Simulation summary

## WSi₃O₈ (space group C2), uniaxial [001] strain of +2%
PET-OMAD-S (machine-learned potential) results
volume: 16.5 Å³/atom

## WRu3O8 (space group Pmmm), +1% biaxial strain in the (001) plane
TPSS results
density of states within about 0.4 eV of the Fermi level: 0.726 states/eV per atom

## Ba₂MnO₃F (space group P4/nmm)
PBE+U results
largest spin moment on one atom: 3.930 μB

## AgSeVO5 (space group Pbcm), +0.75% biaxial strain in the (100) plane
DFT-PBEsol results
lattice constant a: 3.905 Å
lattice constant b: 20.52 Å
lattice constant c: 5.295 Å
density: 4.976 g/cm³
mean distance to the nearest neighbour: 1.780 Å
shortest distance from V to its first shell of neighbours: 1.623 Å

## L10 NiZn
DFT-PBE results
resistivity times mean free path, ρλ (mean over directions): 9.982 10⁻¹⁶ Ω m²
resistivity times mean free path, ρλ (in the basal plane): 13.45 10⁻¹⁶ Ω m²
resistivity times mean free path, ρλ (along c): 6.586 10⁻¹⁶ Ω m²
Poisson's ratio (Hill average): 0.318
longitudinal speed of sound in a polycrystal: 5.184 km/s
transverse speed of sound in a polycrystal: 2.676 km/s

## ordered Sc₀.₇₅Al₀.₂₅N (space group Cmmm), biaxial ε_∥ = -0.8%, (001) plane
DFT-PBEsol results
remark: without LO-TO splitting
top optical phonon: 702 cm-1

## SnSi₁₁ (space group R3), biaxial ε_∥ = +1.5%, (0001) plane
DFT (LDA) results
strain normal to the (0001) plane: -0.522 %

## Si₆C₅Ge (space group Cm)
DFT-PBE results
density of states within about 0.4 eV of the Fermi level: 0.101 states/eV per atom

## HfNbV₂O₈ (space group P2)
DFT-PBE results
density: 5.548 g/cm³
mean distance to the nearest neighbour: 1.967 Å
lattice constant a: 5.510 Å
lattice constant b: 5.503 Å
lattice constant c: 5.654 Å
β of the conventional cell: 118.9 °

## Cr3Si-type V₃Ge
revTPSS results
density of states within about 0.2 eV of the Fermi level: 1.421 states/eV per atom

## 2H-AgInO₂ (space group P6₃/mmc), biaxial ε_∥ = -3%, (0001) plane
PET-OMAD-S+D3(BJ) (machine-learned potential) results
lowest optical phonon at the zone centre (negative if imaginary): 20.94 cm⁻¹

## ordered In₀.₈Ga₀.₂P₀.₄Sb₀.₆ (space group R3m)
PET-OMat-S (machine-learned potential) results
lowest optical phonon at the zone centre (negative if imaginary): 25.15 cm⁻¹

## ordered Cd₀.₅Zn₀.₅S (space group P3m1)
PBEsol+D3 results
mean electron mass: 0.14 m_e

## Cs₂HF (space group R-3m), +2.4% strain along [0001], no Poisson relaxation
DFT-PBE results
remark: without LO-TO splitting
top optical phonon: 576 cm-1

## B₆N₅P (space group Cm)
PBE+D3(BJ) results
volume: 10.9 Å³/atom

## HfSn₃S₈ (space group C2/m), biaxial ε_∥ = +0.5%, (100) plane
r2SCAN+D3(BJ) results
lattice constant a: 13.39 Å
lattice constant b: 3.663 Å
lattice constant c: 12.75 Å
density: 4.748 g/cm³
mean distance to the nearest neighbour: 2.559 Å
shortest distance from S to its first shell of neighbours: 2.545 Å

## Sn3Sb4 (space group P63/m)
PET-OMat-S (machine-learned potential) results
energy of formation: 0.18 eV/atom

## LaH₂Cl (space group P6/mmm)
DFT-PBE results
density: 3.483 g/cm³
mean distance to the nearest neighbour: 2.503 Å
lattice constant a: 4.161 Å
lattice constant c: 5.608 Å
mean distance from the La site to its 6 nearest neighbours: 2.402 Å

## VSe₂ (space group P-3m1), biaxial ε_∥ = +2.25%, (0001) plane
PBE+D3(BJ) results
strain normal to the (0001) plane: -2.112 %

## ordered CdS₀.₅Se₀.₂₅Te₀.₂₅ (space group Cm)
DFT-PBE results
remark: doubtful: it includes the strain energy of another functional's geometry
energy of formation: -0.55 eV/atom

## In₃GaAs₃Bi (space group Amm2)
PET-OMat-S (machine-learned potential) results
volume: 30.7 Å³/atom

## HfSnS₂Se₂, two-dimensional structure, uniaxially strained in-plane by +3%, normal to a shortest lattice vector
DFT-HSE06 results
computed smallest direct gap: 1.069 eV

## Mg2ZnO3 (space group Immm), -1.6% biaxial strain in the (010) plane
DFT-PBEsol results
volume: 9.3 Å³/atom

## H₃AlO₃ (space group P2₁2₁2₁), biaxial ε_∥ = +2%, (001) plane
DFT-PBE results
mean electron mass: 0.41 m_e

## NbReS₂Se₂ (space group P3m1)
PBE+D3(BJ) results
energy of formation: -0.66 eV/atom

## FePtNi4 (space group P3m1), -1% biaxial strain in the (0001) plane
DFT-PBEsol results
strain normal to the (0001) plane: 0.736 %

## KY₃S₃TeSe (space group P-6)
revPBE results
computed band gap: 1.31 eV

## AuLiZn₂ (space group Fm-3m)
PET-OMAD-S (machine-learned potential) results
bulk modulus: 90 GPa

## wurtzite AlN (space group P6₃mc)
RPBE results
volume: 10.7 Å³/atom
measured: volume = 10.43 Å³/atom (diffraction)

## V₂W₃N₅ (space group P-6m2), uniaxial [0001] strain of +2.4%
DFT-PBE results
lattice constant a: 2.816 Å
lattice constant c: 14.35 Å
density: 12.19 g/cm³
mean distance to the nearest neighbour: 2.151 Å
shortest distance from V to its first shell of neighbours: 2.103 Å
longest distance from V to its first shell of neighbours: 2.127 Å

## YSc₂Ga₃N₆ (space group C2)
PET-OMat-S (machine-learned potential) results
volume: 11.3 Å³/atom

## TiCl2 (space group P-3m1), at 0.5 GPa
optB88-vdW results
density of states within about 0.2 eV of the Fermi level: 0.678 states/eV per atom
spin polarisation near the Fermi level: 12.96 %
largest spin moment on one atom: 0.140 μB